Computed values

At the DFT (PBE) level, KH2PO3S (space group Cm) (+3% biaxial strain in the (100) plane) shows a volume of 15.7 Å³ per atom. In the lab, unstrained KH2PO3S (Cm) shows a volume of 14.40 Å³/atom (293 K, diffraction).

According to PET-OMAD-S (machine-learned potential), Be2Hf2AlSb (space group P-6m2) (+0.8% biaxial strain in the (0001) plane) has a volume of 16.2 Å³ per atom.

According to vdW-DF2, Ni9Al2Ge (space group P-3m1) has a magnetic moment of 0.13 μB per atom.

At the DFT (PBE) level, spinel cobalt rhodium oxide (at 6 GPa) shows a lattice constant a of 8.469 Å, a density of 7.188 g/cm³, a mean distance to the nearest neighbour of 1.980 Å, a shortest distance from Co to its first shell of neighbours of 1.951 Å, a longest distance from Co to its first shell of neighbours of 1.951 Å and a change in volume of -3.017 %. Experimentally, CoRh2O4 (Fd-3m) at ambient pressure has a = 8.495 Å (powder, diffraction).

According to DFT (PBE), rock-salt calcium monoselenide (space group Fm-3m) has a calculated smallest direct gap of 3.017 eV. In the lab, it shows a smallest direct gap of 4.9 eV (NaCl structure, 2 K, at X).

At the MACE-MPA-0 (machine-learned potential) level, InAuO (space group Cmme) (-2.25% biaxial strain in the (001) plane) shows an energy relative to the unstrained cell of 2.998 meV/atom and a mean in-plane stress, positive in tension of -1.004 GPa.

At the DFT (PBE) level, VSi6C7 (space group R3m) shows a largest spin moment on one atom of 0.760 μB.

According to LAK, LiAlNb2O6 (space group Pmm2) (at 2 GPa) has a density of states within about 0.2 eV of the Fermi level of 0.288 states/eV per atom.

At the rev-vdW-DF2 level, SnMoTe4 (space group P2/m) shows a mean distance from the Te site to its 3 nearest neighbours of 2.888 Å.

According to HSE03, K2CaH2Br2 (space group P4/mmm) has a calculated band gap of 4.50 eV.

According to DFT (PBE), a 2D slab of HfMoSe4 has a mean distance to the nearest neighbour of 2.594 Å, a height between the outermost atoms of 3.415 Å, a lattice constant a of 3.465 Å, a lattice constant b of 6.107 Å and a mean distance from the Hf site to its 6 nearest neighbours of 2.673 Å.

According to PET-OMAD-S (machine-learned potential), Al2PAs (space group P-4m2) has a volume of 21.6 Å³ per atom.